PET-OMat-S (machine-learned potential) gives La4 P1 Sb5 Y2 (P1̄, triclinic) an arithmetic mean of the Voigt and Reuss shear moduli of 29.29 GPa, a polycrystalline Young's modulus (Hill) of 74.62 GPa, a highest Γ-point phonon frequency of the simulation cell of 207.3 cm^-1, an energy relative to the composition-weighted average of La₆PSb₅ and Y₆PSb₅ in their C2/m forms of 8.285 meV/atom, a νH of 0.274 and a polycrystalline P-wave velocity of 3.979 km/s.
r2SCAN predicts that the (001) surface of Al2 Ir1 Sc1 (Cmcm, orthorhombic) (14.0 Å slab) has an E_vac − EF of 4.06 eV.
HSE06 predicts that the (100) surface of Au3 Pd4 Sn1 (I4/mmm, tetragonal) (4.2 Å slab) has a theoretical electronic band gap of 0.00 eV.
HSE06 predicts that the (110) surface of Co4 Ni1 Ru1 (Amm2, orthorhombic) (4.3 Å slab) (remark: doubtful: it includes the strain energy of another functional's geometry) has a surface energy of 1.83 J/m2.
TASK gives a 2D slab of F6 Ni1 Sn2 (P3̄, trigonal) (layer number N = 1) a net magnetic moment μ of 0.22 μB per atom.
PBEsol predicts that the point defect Al_Sn in Cd1 Mg3 O8 Sn2 (C2/m, monoclinic) (substitution level 1/4) has a total spin moment ms of the cell of 0.963 μ_B and a maximum spin magnetic moment on a single atom of 0.182 μ_B.
HISS predicts that the (110) surface of TiNb2Mo (Fm-3m) (9.1 Å film) (remark: doubtful: it includes the strain energy of another functional's geometry) has a surface energy of 2.39 J/m2.
OFR2 predicts that the (110) surface of Ag2V2TiS6 (C2/m) (9.5 Å film) (remark: doubtful: it includes the strain energy of another functional's geometry) has a surface energy of 0.47 J/m2.
PBEsol+DMFT gives the point defect Al_Co (site 2 of 4) in Co3 Cu1 (P6̄m2, hexagonal) (4.17% Al substitution) a max. long-lived d moment (PM state) of 0.921 μ_B and a highest instantaneous on-site magnetic moment of the d electrons of 1.605 μ_B.
r2SCAN predicts that Pt2 Ru1 Ta1 (P4/mmm, tetragonal) has an electronic DOS in a window of about ±0.4 eV centered on the Fermi energy of 0.510 states/eV per atom.
WC predicts that Cs4 Ir1 O2 S2 (P1̄, triclinic) has an electronic DOS in a window of about ±0.4 eV centered on the Fermi energy of 0.528 states/eV per atom, an electron spin polarization in an energy window around EF of 42.95 % and a maximum spin magnetic moment on a single atom of 0.360 μ_B.
PBEsol predicts that In2Ga3As3Sb2 (Imm2) has a minimum optical phonon frequency ω_min at the Γ point (imaginary modes negative) of 37.24 cm^-1.
PET-OMat-S (machine-learned potential) gives Cr1 N1 Ti1 (P4/nmm, tetragonal) a bulk modulus K of 237 GPa.
BLYP gives the (10-11) surface of La6Al7 (R-3m) (14.9 Å film) (remark: doubtful: it includes the strain energy of another functional's geometry) a surface energy of 0.71 J/m2.
r2SCAN+SOC gives Ga3 Ir2 Sc3 (P31m, trigonal) an electronic DOS in a window of about ±0.4 eV centered on the Fermi energy of 0.580 states/eV per atom.
HSE06 predicts that the (110) surface of MgPt2Al (P4/mmm) (8.2 Å film) (remark: doubtful: it includes the strain energy of another functional's geometry) has a surface energy of 1.56 J/m2.
r2SCAN gives the point defect Cl_Se (site 4 of 5) in Cd1 Hg3 Se5 Zn1 (Imm2, orthorhombic) (substitution level 1/15) a substitution energy of -0.06 eV.
r2SCAN gives the (110) surface of Al1 Co1 Ir1 Pt1 (P4mm, tetragonal) (3.9 Å slab) an electronic DOS in a window of about ±0.2 eV centered on the Fermi energy of 0.655 states/eV per atom and a maximum spin magnetic moment on a single atom of 2.155 μ_B.
SOGGA11 gives Ru1 Y1 Zn4 (F4̄3m, cubic) an electronic DOS in a window of about ±0.4 eV centered on the Fermi energy of 0.631 states/eV per atom.
r2SCAN predicts that Hf1 Mo1 Si6 Ti1 (P2, monoclinic) has an electronic DOS in a window of about ±0.4 eV centered on the Fermi energy of 0.270 states/eV per atom.
PBEsol+U gives a (001) slab of Mg1 Se3 Y2 (roughly 9 angstroms thick, using the ordered phase's crystallographic axes, outermost yttrium atoms replaced by lutetium) an electronic DOS in a window of about ±0.2 eV centered on the Fermi energy of 0.581 states/eV per atom.
LDA gives Ca1 Cu2 Mg5 (Immm, orthorhombic) a formation energy per atom of -0.03 eV atom⁻¹.
r2SCAN predicts that rock-salt LuBi (Fm-3m) has an a of 6.207 Å. In experiments on it, a = 6.16 Å.
HSE06 predicts that BeZn3SeTe3 (Cm) has an average electron effective mass of 0.19 m0.
HSE06 gives SnZnCrSe4 (Imma) (remark: doubtful: the cells may be in different spin or electronic states, so their differences needn't come from the stated change) an electronic DOS in a window of about ±0.4 eV centered on the Fermi energy of 0.244 states/eV per atom, an electron spin polarization in an energy window around EF of 21.01 % and a maximum spin magnetic moment on a single atom of 3.422 μ_B.
LDA gives FePd3 (R-3m) a net magnetic moment μ of 0.96 μB per atom. Experiment gives FePd3 (Pm-3m) a saturation moment per atom of 1.147 μB (experimental moment per unit cell).
PET-MAD-S 1.6 (machine-learned potential) predicts that the neutral point defect Biᵢ in Bi2 Ge3 S6 (R3m, rhombohedral) (relative to the pure elements, supercell of 33 atoms) (remark: doubtful: it includes the strain energy of another functional's geometry) has a ΔEf of 0.93 eV.
MGGAC predicts that Mg3 Se2 Te1 (Cc, monoclinic) (remark: doubtful) has a directional harmonic mean hole mass ⟨1/mh*⟩⁻¹ of 1.024 m0.
HSE06+D3 predicts that a 2D slab of As1 Cl1 Se1 (C2/m, monoclinic) (layer number N = 1) has a mean nearest-neighbor separation of 2.522 Å, a vertical height h between the lowest and highest atoms of 3.376 Å, an a of 3.719 Å and a b-axis lattice constant of 6.470 Å.
EAM (force field) gives Ag2 Cu3 (I4/mmm, tetragonal) a bulk modulus K of 119 GPa.
r2SCAN predicts that the neutral point defect Va_S (site 2 of 3) in Pb8 S5 Se3 (P1̄, triclinic) (relative to the pure elements, supercell of 32 atoms) has a ΔEf of 2.42 eV.
r2SCAN predicts that the neutral point defect Va_Pd (site 1 of 4) in Bi1 Pd9 V2 (P4/mmm, tetragonal) (24-atom host supercell) has an electronic DOS in a window of about ±0.4 eV centered on the Fermi energy of 0.745 states/eV per atom, an electron spin polarization in an energy window around EF of 44.43 %, a total spin moment ms of the cell of 7.775 μ_B and a maximum spin magnetic moment on a single atom of 1.981 μ_B.